Computed values

RbAuC2N2 in R-3
functional: SevenNet-0 (machine-learned potential)
average volume per atom: 27.6 Å3/atom
experiment: RbAuC2N2 (C2/c): volume 22.07 Å³/atom (diffraction)

Ba2ZrFeO6 in Fm-3m
functional: PBE
formation enthalpy: -2.59 eV/atom